Ba4AlFeNb2O12 (Amm2) (+1.5% uniaxial strain along [010]) was studied in HSE06 hybrid DFT, where its net magnetic moment equals 0.25 μB per atom.
hexagonal strontium indium phosphide (SrIn2P2) (P63/mmc) (-1.5% uniaxial strain along [0001]) was studied in DFT (PBEsol), where its mean transverse strain equals 0.352 %.
In the lab, unstrained AgBr (Fm-3m) shows a volume of 24.07 Å³/atom (diffraction). cubic silver monobromide (F-43m) (+1% biaxial strain in the (001) plane) was studied in PBEsol+D3(BJ), where its volume equals 27.9 Å³ per atom.
Within DFT (PBE), hexagonal Mg12NiGeSi4 (P-62m) is found to have a volume of 19.3 Å³ per atom.
tetragonal Pb4C3Ge (P-4m2) (+1.5% biaxial strain in the (001) plane) was studied in revPBE+D3(BJ), where its calculated band gap equals 0.00 eV.
Within PET-OMat-S (machine-learned potential), B4SbAs2P (P-42m) is found to have a formation energy of 0.07 eV per atom.
La2NiGaSb4 (P-4m2) was studied in r2SCAN meta-GGA, where its volume equals 25.5 Å³ per atom.
MgAu (Pm-3m) (on the lattice of LiAu) was studied in PW91 (remark: doubtful), where its mean Fermi velocity equals 13.93 10⁵ m/s.
Within LDA (VWN), cubic indium aluminum oxide (InAlO3) (Pm-3m) (at 2 GPa) is found to have a calculated band gap of 0.00 eV.
Ti2TaNbB8 (Pmmm) was studied in PET-OMat-S (machine-learned potential) (remark: without LO-TO splitting), where its highest zone-center phonon frequency equals 835 cm⁻¹.
rhombohedral barium chromium oxide (Ba6Cr5O15) (R32) was studied in PBE+U, where its volume equals 15.1 Å³ per atom.
A freestanding sheet of molybdenum rhenium telluride (MoReTe4) was studied in DFT (PBEsol), where its work function equals 4.44 eV.